Simulation summary

With r²SCAN+U, we obtain for orthorhombic FeMgO$_{2}$ (Pmma, orthorhombic) a bulk modulus of 169 GPa.

With r²SCAN, we obtain for trigonal Zr$_{2}$CS$_{2}$ (P$\bar{3}$m1, trigonal) a bulk modulus of 42 GPa.

Calculations on rhombohedral Ba$_{4}$As$_{2}$Br (R$\bar{3}$m, rhombohedral) with r²SCAN+rVV10 yield a bulk modulus of 19 GPa.

With r²SCAN+U, we obtain for rhombohedral FeLiSiO$_{4}$ (R3, rhombohedral) a bulk modulus of 88 GPa.

With r²SCAN+rVV10, we obtain for Cs2ZnHfS4 (Fddd) a bulk modulus of 19 GPa.

Calculations on tetragonal Co$_{2}$LaGe$_{2}$ (I4/mmm, tetragonal) with PBEsol yield a bulk modulus of 125 GPa.

Calculations on Ba2AgO(PO4) (Pbcm) with r²SCAN yield a bulk modulus of 54 GPa.

With r²SCAN, we obtain for η-carbide Cr$_{3}$Nb$_{3}$C a bulk modulus of 250 GPa.

Calculations on rhombohedral PaRbSb$_{2}$ (R$\bar{3}$m, rhombohedral) with r²SCAN+rVV10 yield a bulk modulus of 33 GPa.

With r²SCAN, we obtain for rhombohedral Ru$_{4}$Ti$_{3}$Sb$_{2}$ (R3m, rhombohedral) a bulk modulus of 198 GPa.

With r²SCAN, we obtain for Sc2SnTe (P4/nmm) a bulk modulus of 62 GPa.

Calculations on rhombohedral Zr$_{12}$PtC$_{8}$Bi$_{8}$ (R$\bar{3}$m, rhombohedral) with r²SCAN yield a bulk modulus of 100 GPa.

Calculations on orthorhombic FeTeO$_{3}$ (Pnma, orthorhombic) with r²SCAN+U yield a bulk modulus of 77 GPa.

Calculations on hexagonal W$_{11}$TaGaSe$_{6}$S$_{18}$ (P6$_{3}$/mcm, hexagonal) with r²SCAN+rVV10 yield a bulk modulus of 43 GPa.

Calculations on tetragonal InCu$_{6}$Ge (P4/mmm, tetragonal) with r²SCAN yield a bulk modulus of 136 GPa.

With r²SCAN, we obtain for cubic RhMnTe (F$\bar{4}$3m, cubic) a bulk modulus of 115 GPa.

With r²SCAN, we obtain for monoclinic IrB$_{2}$ (C2/m, monoclinic) a bulk modulus of 291 GPa.

With r²SCAN, we obtain for monoclinic Ir$_{2}$K$_{6}$O$_{9}$ (P2$_{1}$/c, monoclinic) a bulk modulus of 34 GPa.

With PBEsol, we obtain for monoclinic Ni$_{8}$TiZr$_{7}$CAs$_{7}$ (Pm, monoclinic) a bulk modulus of 173 GPa.

Calculations on trigonal BeNi$_{2}$Si$_{2}$ (P$\bar{3}$m1, trigonal) with r²SCAN yield a bulk modulus of 187 GPa.

Calculations on Bi2O3 (R-3) with r²SCAN yield a bulk modulus of 32 GPa. Measurements on Bi2O3 (alpha, monoclinic, P21/c) find a bulk modulus of 85.4 GPa (powder, 300 K, high-pressure synchrotron XRD).

With r²SCAN, we obtain for monoclinic Sn$_{3}$InZr$_{2}$ (C2, monoclinic) a bulk modulus of 93 GPa.

Calculations on trigonal Sc$_{7}$Cs$_{3}$S$_{12}$ (P31m, trigonal) with r²SCAN+rVV10 yield a bulk modulus of 57 GPa.

Calculations on orthorhombic Ni$_{2}$Zr$_{3}$Sc$_{3}$ (Amm2, orthorhombic) with r²SCAN yield a bulk modulus of 86 GPa.